| Compound | Symmetry | Case | Method | Remark | Result | experimental value |
|---|---|---|---|---|---|---|
| orthorhombic Ga$_{3}$Pt$_{5}$ | Pbam, orthorhombic | - | r²SCAN+SOC | - | density of electronic states g(E) within roughly 0.4 eV on either side of the Fermi level 0.288 states/eV per atom | - |
| PdCuIn2 | P-6m2 | - | BEEF-vdW | - | formation enthalpy -0.08 eV/atom | - |
| cubic IrRe$_{3}$ | Pm-3m, cubic | - | PBEsol | - | atomic volume 14.4 A^3/atom | - |
| CoNi2AuIn2 | P-4m2 | - | r²SCAN | not the ground state | atomic volume 15.8 A^3/atom | - |
| monoclinic Sn$_{4}$Se$_{5}$S$_{3}$ | Pm, monoclinic | - | rVV10 | doubtful | orientationally averaged effective hole mass (harmonic average) 0.860 m_e | - |
| TiWS2Se2 | P-3m1 | on the lattice of NbWS2Se2 | HSE03 | - | calculated E$_{gap}$ 0.00 eV | - |
| C22H16N2 | P21/c | at 0.5 GPa | HSE06+D3 | - | calculated E$_{g}$^dir 2.913 eV | - |
| orthorhombic NiGe | Pnma, orthorhombic | shear strain of +0.75% between the [010] and [100] directions | r²SCAN | - | density of electronic states g(E) within roughly 0.2 eV on either side of the Fermi level 0.302 states/eV per atom; E$_{strained}$ − E$_{unstrained}$ 0.273 meV atom⁻¹; shear stress 0.885 GPa | - |
| cubic Cu$_{7}$V | Fm-3m, cubic | - | HSE06 | without LO-TO splitting | highest optical phonon frequency at Γ 271 cm-1 | - |
| tetragonal Ni$_{7}$Mn | I4/mmm, tetragonal | - | PET-OMat-S (machine-learned potential) | - | bulk modulus K 183 GPa | - |
| tetragonal Al$_{3}$Cr$_{4}$Hf | P4/mmm, tetragonal | - | HSE06 | doubtful: it relaxed to a cell whose proportions differ from the given one's by over 8% | calculated E$_{gap}$ 0.00 eV | - |
| monoclinic VMgI$_{4}$ | C2/m, monoclinic | ↑↑↓ spin order | rev-vdW-DF2 | - | average nearest-neighbor distance ⟨d$_{NN}$⟩ 2.875 Å | - |
| trigonal Mn$_{2}$HfPb$_{3}$O$_{9}$ | P-3m1, trigonal | - | rSCAN | - | net spin moment 0.00 μ_B/atom | - |
| monoclinic Mo$_{4}$ZrHfO$_{16}$ | C2, monoclinic | (001) in-plane biaxial strain of +1%, no out-of-plane cell relaxation | GW (G0W0 from r²SCAN) | - | photon energy at which the absorption coefficient reaches 10 μm⁻¹ 4.960 eV; reflectance R at λ = 589 nm 14.03 %; refractive index at 589 nm 2.198; 589 nm extinction coefficient 0.000; refractive index at 193 nm 2.632; 193 nm extinction coefficient 1.472 | - |
| rock salt HgSe | Fm-3m, cubic | at 4.5 gigapascals | PET-OMat-S (machine-learned potential) | - | atomic volume 22.9 A^3/atom | HgSe (F-43m) at ambient pressure: volume 28.07 Å³/atom (diffraction) |
| tetragonal Zn$_{5}$SeTe$_{4}$ | I-4, tetragonal | - | SevenNet-0 (machine-learned potential) | - | formation enthalpy -0.53 eV/atom | - |
| GeSi3C3 | R3m | at 10 GPa | MS-B86bl | - | density of electronic states g(E) within roughly 0.4 eV on either side of the Fermi level 0.188 states/eV per atom | - |
| orthorhombic CrMg$_{2}$CaSe$_{4}$ | Fmmm, orthorhombic | - | MACE-MPA-0 (machine-learned potential) | not the ground state | θ$_{D}$ from the mean sound velocity 341.4 K | - |
| Hg3Zn3Se4Te2 | P3m1 | -4.5% uniaxial strain along [0001] | HSE06 | - | calculated E$_{g}$^dir 0.618 eV | - |
| monoclinic Co$_{2}$FeGe$_{4}$ | C2/m, monoclinic | - | MACE-MPA-0 (machine-learned potential) | without LO-TO splitting | highest optical phonon frequency at Γ 290 cm-1 | - |
| WSSe | P3m1 | - | GFN1-xTB (tight binding) | doubtful: it relaxed to a cell whose proportions differ from the given one's by over 8% | electron band mass 0.58 m_e | - |
| L10 PtCo | - | - | HSE03 | doubtful: the run may have ended in a false, metastable or unconverged electronic or spin state | net spin moment 1.29 μ_B/atom | net moment 1.2 μB/atom |
| CsVN2 | Fd-3m | - | r²SCAN | - | atomic volume 18.1 A^3/atom | - |
| orthorhombic GaZn$_{3}$Sr$_{4}$ | Pmm2, orthorhombic | - | HSE06 | - | formation enthalpy -0.22 eV/atom | - |